First-principles data

| crystal | space group | experiment | theory | result |
|---|---|---|---|---|
| KNaCaSn | F-43m | - | r²SCAN with spin-orbit coupling | ΔSO (r2SCAN+SOC) 0.312 eV; r2SCAN spin splitting at the valence band maximum 0.000 meV; conduction-band-edge spin splitting calculated with r²SCAN 0.000 meV; r2SCAN VBM valley splitting 0.000 meV |
| MgAlSiN3 | P21 | - | HSE06 | volume per atom 10 A^3/atom |
| cryolite-type Na3CrF6 | - | volume 12.39 Å³/atom (diffraction) | r²SCAN+U | volume per atom 12 A^3/atom |
| HgZnMoO4 | No. 216 | - | r²SCAN | magnetic moment 0.0 Bohr magnetons per atom |